At the DFT-PBE level, VMoS5 (I4mm) (at 2 GPa) shows a mean atomic volume of 29.4 A^3/atom.

According to DFT-PBEsol, Ti₄FeS₈ (C2/m, no. 12) (at p = 5 GPa) has a mean atomic volume of 15.2 A^3/atom. As measured, Ti4FeS8 (C2/m) at ambient pressure has a volume of 17.82 Å³/atom (diffraction).

At the GFN1-xTB (tight binding) level, NiSi2 (Fm-3m) (+1% biaxial strain in the (111) plane) shows a strain-induced change in total energy of 1.119 meV per atom and an average in-plane normal stress (+ tensile, − compressive) of 1.071 GPa.

At the DFT (LDA) level, c-BP shows a bulk elastic modulus of 175 GPa. Measurements on it find a bulk modulus of 173 GPa (zinc blende, elastic measurements).